DFT results

Within r2SCAN, CoAg in #187 (ε_[11-20] = -3.6%, uniaxial) is found to have a near-Fermi-level density of states (DOS, window half-width ≈ 0.2 eV) of 0.486 states/eV per atom, an average electron speed at the Fermi level of 5.690 10⁵ m/s, a spin polarization near EF of -48.29 % and a maximum spin magnetic moment on a single atom of 1.929 Bohr magnetons.
Within MACE-MPA-0 (machine-learned potential), Pb2ZrSnO6 in #225 is found to have a heat of formation of -2.0 eV atom⁻¹.
Within SCAN, LiZnP in #216 (+2.25% strain along [110], no Poisson relaxation) is found to have a calculated minimum vertical band gap of 1.939 eV.
GaBC in #187 was studied in LDA (remark: doubtful: it relaxed to a cell whose proportions differ from the given one's by over 8%), where its near-Fermi-level density of states (DOS, window half-width ≈ 0.2 eV) equals 0.215 states/eV per atom and its average electron speed at the Fermi level equals 9.123 10⁵ m/s.
PtFeCo3Ni3 in #99 (-1.5% biaxial (001) strain at constant perpendicular cell length) was studied in PBE, where its mean nearest-neighbour (NN) spacing equals 2.487 angstrom, its shortest Ni–X distance (X in the first shell) equals 2.477 angstrom and its longest Ni bond length in the first coordination shell equals 2.595 angstrom.
Rb2KVF6 in #225 (ε_[111] = -2.4%, uniaxial) was studied in PET-OMat-S (machine-learned potential), where its strain energy equals 0.958 meV atom⁻¹ and its uniaxial stress (+ tensile, − compressive) equals -0.687 GPa.
Sr2PdAu3Ge4 in Ibam (Ibam order with 50% unlike pairs) was studied in PBEsol, where its volume per atom equals 21 Å^3/atom.
Within PBE, K2Sn2CS in #156 (+6.75% shear, axes [1-100] and [0001]) is found to have a near-Fermi-level density of states (DOS, window half-width ≈ 0.2 eV) of 0.745 states/eV per atom, a strain energy of 3.609 meV atom⁻¹ and a shearing stress (τ) of 0.455 GPa.
Cu3Au-type MnPt3 (under 6 GPa pressure) was studied in PBEsol, where its volume per atom equals 14 Å^3/atom. In experiments on MnPt3 (Pm-3m) at ambient pressure, the volume is 14.80 Å³/atom (diffraction).
Within Stillinger-Weber (force field), HgZn3S4 in P3m1 (+1% biaxial strain in the (10-10) plane) is found to have a strain energy of 1.504 meV atom⁻¹ and a mean in-plane stress σ∥ (positive = tensile) of 1.127 GPa.
Within GFN1-xTB (tight binding), MoSSe in #164 (P-3m1 configuration, 25% heteroatomic pairs) (remark: doubtful: it relaxed to a cell whose proportions differ from the given one's by over 8%) is found to have an E_rel (reference: P-6m2 ordering, 30% unlike pairs) of 19.99 meV atom⁻¹.
A sheet of ZrSn3S8 was studied in rSCAN, where its average electron effective mass equals 0.37 mₑ.
PbZnTe2 in #160 was studied in HSE06@PBE, where its calculated minimum vertical band gap equals 1.857 eV.
Within PBEsol, 4H-SiC in P63mc (+1% biaxial strain in the (11-20) plane) is found to have a hole effective mass mh* harmonically averaged over directions of 0.682 mₑ, a strain energy of 3.453 meV atom⁻¹ and a mean in-plane stress σ∥ (positive = tensile) of 5.351 GPa. As measured, unstrained SiC (4H, P63mc) has a hole mass of 1 m_e (density-of-states).
YNbO4 in P21 (-3% biaxial strain in the (001) plane, other dimensions held) was studied in PBEsol, where its average electron effective mass equals 1.21 mₑ.
In2Ge2O7 in Fd-3m (+3.6% biaxial strain in the (001) plane) was studied in PBEsol, where its strain energy equals 33.09 meV atom⁻¹ and its mean in-plane stress σ∥ (positive = tensile) equals 13.54 GPa.
Within HSE06@PBE, Pb3HfSn2O9 in #123 (under 5 GPa pressure) is found to have a calculated band gap of 3.5 eV.
AuInSn3 in #9 (biaxial ε∥ = +1%, (100) plane) was studied in revPBE, where its near-Fermi-level density of states (DOS, window half-width ≈ 0.2 eV) equals 0.448 states/eV per atom and its mean in-plane stress σ∥ (positive = tensile) equals 0.636 GPa.
ordered LuGa0.5Al0.5O3 in #12 was studied in MACE-MPA-0 (machine-learned potential), where its lowest zone-centre optic mode frequency (negative when imaginary) equals -137.7 1/cm.
trigonal Se was studied in optB88-vdW, where its average electron effective mass equals 0.13 mₑ.
Within SevenNet-0 (machine-learned potential), Pb4SSe3 in R-3m (-1% uniaxial strain along [11-20]) is found to have a strain energy of 0.348 meV atom⁻¹ and a uniaxial stress (+ tensile, − compressive) of -0.377 GPa.
ordered Ta0.5Nb0.5WSe4 in #6 was studied in PET-OMAD-S (machine-learned potential), where its volume per atom equals 20 Å^3/atom.
Within PBEsol, L12 Pt3In in Pm-3m is found to have a near-Fermi-level density of states (DOS, window half-width ≈ 0.2 eV) of 0.750 states/eV per atom, an average electron speed at the Fermi level of 3.922 10⁵ m/s, a G_Hill of 76.34 GPa, a Young's modulus (Voigt–Reuss–Hill average) of 206.1 GPa, a c11 of 299.7 GPa and a c12 of 193.3 GPa.
ordered MgSn0.5Ge0.5O3 in #146 was studied in r2SCAN, where its volume per atom equals 10 Å^3/atom.